DFT results

We ran MACE-MPA-0 (machine-learned potential) on Nb6CuAs2 (space group P-62m) and found that its mean atomic volume is 16.5 Å³/atom.

We ran r2SCAN+D3(BJ) on Hf3TaS2Te5Se (space group Pm) and found that its mean atomic volume is 27.3 Å³/atom.

We ran PET-MAD-S 1.6 (machine-learned potential) on CsCl-type ThSe and found that its mean atomic volume is 24.3 Å³/atom. Measurements on ThSe (Fm-3m) find a volume of 25.19 Å³/atom (diffraction).

When ordered Hf2.5Zr0.5ZnP (space group Cm) is calculated with DFT-PBEsol, the mean atomic volume is 18.6 Å³/atom.

When GeSeTe (space group P3m1) is calculated with r2SCAN+D3(BJ), the mean atomic volume is 25.5 Å³/atom.

When BaSc4Ga5 (space group P4/mmm) is calculated with DFT-r2SCAN, the mean atomic volume is 21.0 Å³/atom.

We ran SevenNet-0 (machine-learned potential) on La2SnPbO2 (space group P4mm) and found that its mean atomic volume is 24.5 Å³/atom.

When Pd2Zn3Al2 (space group C2/m) is calculated with DFT-r2SCAN, the mean atomic volume is 14.2 Å³/atom.